Computed values

Within PBEsol, monoclinic Sc4Mn4Si3Ge (space group Pm) is found to have a net magnetic moment of 0.45 μB/atom.
cubic MnCo2Sn (space group Fm-3m) was studied in WC, where its net magnetic moment equals 1.26 μB/atom. Measurements on it find a saturation moment per atom of 1.27 μB (saturation magnetisation).
Within HLE17, Fe6Sc2N (space group P4/mmm) is found to have a net magnetic moment of 1.31 μB/atom.
tetragonal Nd2InAl (space group P4/mmm) was studied in PBEsol+SOC, where its net magnetic moment equals 1.81 μB/atom.
NaTmSe2 (space group R-3m) was studied in PBEsol+SOC, where its net magnetic moment equals 0.41 μB/atom.
Within r2SCAN, Mn2Fe4SnSi (space group P4/mmm) (1 + 1 superlattice) is found to have a net magnetic moment of 1.47 μB/atom.
Within rVV10, trigonal HfVTe4 (space group P-3m1) (SL with (m, n) = (2, 2)) is found to have a net magnetic moment of 0.21 μB/atom.
Within r2SCAN, orthorhombic Ta2Nb2Mn3Fe (space group Pmm2) (SL with (m, n) = (2, 2)) is found to have a net magnetic moment of 0.13 μB/atom.
Within HISS, orthorhombic MgZrCo2Ni2 (space group Imm2) (SL with (m, n) = (1, 1)) (remark: doubtful: the cells may be in different spin or electronic states, so their differences needn't come from the stated change) is found to have a net magnetic moment of 0.65 μB/atom.
Within SCAN+rVV10, cubic MoPt3 (space group Pm-3m) is found to have a net magnetic moment of 0.52 μB/atom.
Within WC, tetragonal NiPtAuZn (space group P4/mmm) (SL with (m, n) = (1, 1)) is found to have a net magnetic moment of 0.05 μB/atom.
Within HSE12, tetragonal MnB (manganese monoboride) (space group I41/amd) is found to have a net magnetic moment of 1.25 μB/atom. Experimentally, MnB (Pnma) has a saturation moment per atom of 0.96 μB (0 K).